Calculated properties

DFT (PBEsol) run on TiSi3C4 (No. 156) finished: calculated band gap = 0.79 eV
PBE+D3(BJ) run on CdHgBr4 (P-4m2) finished: density = 5.289 g/cm³, mean distance to the nearest neighbour = 2.649 Å, lattice constant a = 4.174 Å, lattice constant c = 11.40 Å, mean distance from the Br site to its 2 nearest neighbours = 2.649 Å
DFT (PBE) run on Al3BSb4 (No. 8) finished: mean distance from the Sb site to its first shell of neighbours = 2.563 Å
DFT (r2SCAN) run on PdPtGe2 (No. 99), P4mm before relaxation (remark: doubtful: it includes the strain energy of another functional's geometry) finished: formation energy = -0.37 eV/atom
SevenNet-l3i5 (machine-learned potential) run on RbCsGeF6 (No. 156) finished: elastic constant C44 = 6.13 GPa, Poisson's ratio (Hill average) = 0.258, longitudinal speed of sound in a polycrystal = 2.412 km/s, transverse speed of sound in a polycrystal = 1.377 km/s, elastic Debye temperature = 171.1 K
WC run on PbSnTe2 (No. 123), +2.4% [001] uniaxial strain finished: volume = 32.9 Å³/atom
PET-OMAD-S (machine-learned potential) run on Al3AsSb2 (No. 156) (remark: without LO-TO splitting) finished: highest zone-center phonon = 348 cm-1
DFT (PBE) run on NbWSi4 (C2/m), +1.5% uniaxial strain along [010], other dimensions held finished: mean distance to the nearest neighbour = 2.666 Å, shortest distance from W to its first shell of neighbours = 2.660 Å, longest distance from W to its first shell of neighbours = 2.685 Å
WC run on L21 ScAg2In finished: volume = 18.7 Å³/atom [lab value: volume = 18.97 Å³/atom (diffraction)]
DFT (PBE) run on La3AlC (No. 221), shear strain of +3.6% between the [110] and [001] directions finished: density of states within about 0.2 eV of the Fermi level = 0.790 states/eV per atom
PBE+D4 run on CuGaSeTe (No. 123) finished: calculated band gap = 0.00 eV [lab value: CuGaSeTe (I-42d): band gap = 1.5 eV (film, optical transmittance and reflectance)]
WC run on FeCdIn8 (No. 21), shear strain of +3.6% between the [010] and [100] directions finished: magnetic moment = 0.19 μB/atom
WC run on InAlPSb (No. 25) (remark: doubtful: the gap is so narrow that the bands may be crossed or inverted) finished: calculated band gap = 0.14 eV
DFT (PBE) run on AgNiO2 (silver nickelate) (No. 63) finished: density of states within about 0.4 eV of the Fermi level = 0.491 states/eV per atom, largest spin moment on one atom = 0.679 μB [lab value: AgNiO2 (2H hexagonal, charge-ordered sqrt3 x sqrt3 cell, P6322): ordered moment = 1.522 μB (for Ni, 4 K, neutron powder diffraction)]
DFT (PBEsol) run on MnFe (No. 129), (001)-plane biaxial strain: +1.5%, cell clamped out of plane finished: magnetic moment = 1.51 μB/atom
vdW-DF-cx run on TiSnTe4 (P2/m) (remark: doubtful: it includes the strain energy of another functional's geometry) finished: formation energy = -0.39 eV/atom
DFT (PBEsol) run on Sc2AgCu (No. 99) finished: density = 5.924 g/cm³, mean distance to the nearest neighbour = 2.778 Å, lattice constant a = 3.360 Å, lattice constant c = 6.486 Å, mean distance from the Sc site to its 14 nearest neighbours = 3.135 Å
DFT (LDA) run on Ge5Si6C5 (No. 8), pressurized to 4 GPa finished: longest distance from C to its first shell of neighbours = 2.029 Å, change in volume = -2.882 %
DFT (PBE) run on SnS2 (tin disulfide), isolated sheet, strained +2% along both in-plane axes finished: hole mass (harmonic mean over directions) = 0.513 m_e, energy relative to the unstrained cell = 8.040 meV/atom, mean in-plane stress, positive in tension = 1.599 N/m
DFT (PBEsol) run on In2PAs (No. 115), +1.6% biaxial strain parallel to (110) finished: lattice constant a = 4.223 Å, lattice constant c = 6.058 Å, density = 5.161 g/cm³, mean distance to the nearest neighbour = 2.584 Å, shortest distance from As to its first shell of neighbours = 2.628 Å, longest distance from As to its first shell of neighbours = 2.628 Å
DFT (r2SCAN) run on LaN (lanthanum nitride) (No. 225), same cell size and shape as TmN finished: density of states within about 0.2 eV of the Fermi level = 0.327 states/eV per atom
DFT (PBE) run on NbW (No. 221) finished: density of states within about 0.2 eV of the Fermi level = 0.623 states/eV per atom, mean Fermi velocity = 7.740 10⁵ m/s
DFT (r2SCAN) run on ZrTa4C5 (No. 12) finished: volume = 11.4 Å³/atom
DFT (PBEsol) run on wurtzite indium arsenide (No. 186) finished: shear modulus (Hill average) = 25.79 GPa, Young's modulus (Hill average) = 66.96 GPa, elastic constant C11 = 92.60 GPa, elastic constant C12 = 41.54 GPa, elastic constant C13 = 30.45 GPa, elastic constant C33 = 108.1 GPa [lab value: InAs (F-43m): Young's modulus = 74 GPa; InAs (zincblende, F-43m): shear modulus = 31.4 GPa (isotropic polycrystal average)]